Simulation summary

In2Si [Fm-3m]
functional: r²SCAN
energy of formation: 0.25 eV/atom

cubic perovskite PbVO3
functional: SCAN
computed band gap: 0.00 eV

Y3CoAg2 intermetallic [No. 123]
functional: r²SCAN
bulk modulus: 73 GPa

chalcopyrite ZnSnP2, +1% biaxial strain in the (110) plane
functional: PET-OMAD-S (machine-learned potential)
volume: 22.6 Å³/atom

MoReS3Se [P3m1], at 4 GPa
functional: r²SCAN
remark: doubtful: the average over energy may be far from the value at the Fermi level itself, and can even change the other way
density of states within about 0.2 eV of the Fermi level: 0.419 states/eV per atom

barium iron oxide BaFe4O7 [No. 176], +2.25% uniaxial strain along [1-100]
functional: MACE-MPA-0 (machine-learned potential)
remark: not the ground state
volume: 14.2 Å³/atom
measured: unstrained BaFe4O7 (P63/m): volume 13.27 Å³/atom (diffraction)

Sc4CGa2 [No. 139], on the lattice of Y4CGa2
functional: GGA-PBEsol
remark: doubtful: the average over energy may be far from the value at the Fermi level itself, and can even change the other way
density of states within about 0.2 eV of the Fermi level: 0.312 states/eV per atom

calcium gallium oxide Ca2Ga2O5 [No. 46], +2% biaxial strain in the (001) plane, other dimensions held
functional: GGA-PBEsol
remark: doubtful
hole mass (harmonic mean over directions): 1.069 m_e

Rb2SBr4 [No. 139], +3% shear strain between [100] and [001]
functional: PET-OMat-S (machine-learned potential)
energy relative to the unstrained cell: 0.441 meV/atom
shear stress: 0.119 GPa

Pb2Mg4SSe5 [P3m1]
functional: HSE
volume: 29.3 Å³/atom

BaMn2PSb [I4mm]
functional: GGA-PBEsol
density of states within about 0.2 eV of the Fermi level: 0.726 states/eV per atom
spin polarisation near the Fermi level: -21.94 %
largest spin moment on one atom: 1.805 μB
magnetocrystalline anisotropy (positive for an easy axis): 0.179 meV/atom
magnetocrystalline anisotropy per volume (positive for an easy axis): 1.404 MJ/m³
orbital moment of the most magnetic element: 0.036 μB

TiRe2S4Se2 [No. 156], at 4 GPa
functional: rev-vdW-DF2
volume: 18.4 Å³/atom

Al2B3N3Sb2 [No. 160]
functional: r2SCAN+rVV10
density: 4.852 g/cm³
mean distance to the nearest neighbour: 1.844 Å
lattice constant a: 2.911 Å
lattice constant c: 52.05 Å
mean distance from the Sb site to its first shell of neighbours: 2.458 Å

beta-PbO [Pbcm], +1.6% uniaxial strain along [001]
functional: HSE06+D3
volume: 20.2 Å³/atom
measured: unstrained PbO (Pbcm): volume 19.22 Å³/atom (diffraction)

CaHF [No. 129]
functional: HSE06+BSE
median energy of the optical transitions: 7.586 eV

Sc2MnCuGa4 intermetallic [No. 38]
functional: PBEsol+DMFT
largest lasting moment of a d shell in the paramagnet: 2.428 μB
largest instantaneous moment of a d shell: 2.884 μB

AlGaS2Te [No. 25]
functional: HSE
volume: 25.9 Å³/atom

titanium ruthenium nickel arsenide Ti2RuNiAs2 [No. 122]
functional: vdW-DF3-opt1
computed smallest direct gap: 0.680 eV

CuInSn intermetallic [No. 99], at 4 GPa
functional: GGA-PBEsol
density of states within about 0.2 eV of the Fermi level: 0.395 states/eV per atom

HfZrNi4 [P-3m1]
functional: r²SCAN
density of states within about 0.4 eV of the Fermi level: 0.897 states/eV per atom

VPtSe3Te [Cm], +3% biaxial strain in the (100) plane, other dimensions held
functional: rev-vdW-DF2
largest spin moment on one atom: 1.137 μB
energy relative to the unstrained cell: 15.66 meV/atom
mean in-plane stress, positive in tension: 3.743 GPa

SiCoGe [No. 62], +2% uniaxial strain along [010]
functional: r²SCAN
density of states within about 0.4 eV of the Fermi level: 0.583 states/eV per atom
energy relative to the unstrained cell: 3.210 meV/atom
uniaxial stress, positive in tension: 3.632 GPa

ScTiAg4 intermetallic [No. 123], on the lattice of ScTiCu4
functional: r²SCAN
density of states within about 0.2 eV of the Fermi level: 0.278 states/eV per atom
spin polarisation near the Fermi level: 7.49 %
largest spin moment on one atom: 0.514 μB

Mg2Y3Tl intermetallic [No. 164]
functional: GGA-PBEsol
density of states within about 0.2 eV of the Fermi level: 0.939 states/eV per atom
shear modulus (Hill average): 28.12 GPa
Young's modulus (Hill average): 71.38 GPa
elastic constant C11: 106.2 GPa
elastic constant C12: 32.33 GPa
elastic constant C13: 17.84 GPa

SrHgGeSe4 [No. 40]
functional: GGA-PBEsol
volume: 27.3 Å³/atom
measured: volume 27.61 Å³/atom (293 K, diffraction)

MnP-type ZrTe [No. 62], +1.5% shear strain between [010] and [001]
functional: r²SCAN
mean distance to the nearest neighbour: 2.885 Å
shortest distance from Zr to its first shell of neighbours: 2.885 Å
longest distance from Zr to its first shell of neighbours: 3.271 Å

MnWC2 [P63/mmc]
functional: r²SCAN
Poisson's ratio (Hill average): 0.200
longitudinal speed of sound in a polycrystal: 7.940 km/s
transverse speed of sound in a polycrystal: 4.861 km/s
elastic Debye temperature: 760.0 K

hafnium titanium telluride HfTi2Te6 [No. 162]
functional: rev-vdW-DF2
volume: 27.6 Å³/atom

copper telluride Cu2Te3 [No. 166]
functional: rMS-RPBEl
remark: doubtful: it includes the strain energy of another functional's geometry
energy of formation: 0.01 eV/atom

HgSnSeTe [No. 186]
functional: LC-ωPBE
computed smallest direct gap: 4.143 eV

URuSb2 [P4/nmm]
functional: GGA-PBEsol
density of states within about 0.2 eV of the Fermi level: 1.565 states/eV per atom
spin polarisation near the Fermi level: 60.53 %
largest spin moment on one atom: 1.220 μB

calcium gold silicide CaAu5Si2 [No. 71]
functional: GGA-PBEsol
volume: 18.6 Å³/atom